| Compound | Symmetry | Functional | Remark | Result | expt. |
|---|---|---|---|---|---|
| L12 FeNi3 | Pm-3m | AM05 | - | effective isotropic shear modulus μ 112 GPa; E (polycrystalline average) 288 GPa; isotropic Poisson ratio ν 0.287; elastic constant C11 318 GPa; elastic constant C12 179 GPa; elastic constant C13 179 GPa | C11 = 246 GPa (298 K), C12 = 148 GPa (298 K) |
| BaV2O6·H2O | P2_12_12_1 | HSEsol | - | elastic constant C33 37.2 GPa; elastic constant C44 13.6 GPa; elastic constant C66 27.4 GPa | - |
| Bi6Cu3S10I | Pnma | optB86b-vdW | - | lattice parameter a 17.450 Å; b lattice parameter 3.993 Å; unit-cell parameter c 27.296 Å | a = 17.476, b = 4.008, c = 27.391 Å (296 K, diffraction, on the paper's own axes) |
| NaCl-type UN | - | HSEsol | - | spin magnetic moment μS on the uranium atom 1.72 Bohr magnetons | ordered moment = 0.75 μB (for U) |
| cubic ZnS | - | optB86b-vdW | - | computed direct gap Eg^dir 2.05 eV | band gap = 3.68 eV (cubic, 298 K) |
| Tl2Hg3Te4 | C2/c | PBE+D3 | - | cell volume per atom 32 A^3/atom | volume = 31.42 Å³/atom (293 K, diffraction) |
| L12 Cu3Au | - | r2SCAN+rVV10 | - | elastic constant C33 213 GPa; elastic constant C44 80.1 GPa; elastic constant C66 80.1 GPa | C44 = 66.3 GPa (fcc, single crystal, ordered) |
| PdSe | P4_2/mbc | r2SCAN+D3 | - | computed VBM–CBM gap 0.3 eV | PdSe (B34, P42/m): band gap = 0.2 eV (polycrystal, thermal gap, n-type) |
| inverse spinel CuFe2O4 | Imma | r2SCANh | - | net spin moment 0.1 μ_B/atom | CuFe2O4 (inverse spinel, Fd-3m): saturation moment per atom = 0.186 μB |
| MnGa4 | Im-3m | rVV10 | - | formation energy from the elements -0.2 eV/atom | - |
| karrooite (MgTi2O5) | Cmcm | DFT (PBEsol) | - | formation energy from the elements -3.1 eV/atom | formation enthalpy = -2509 kJ/mol, or -3.251 eV/atom (298 K, NIST-JANAF thermochemical tables) |
| filled skutterudite CeRu4Sb12 | - | RPBE | in its own antiferromagnetic order | net spin moment 0.0 μ_B/atom | - |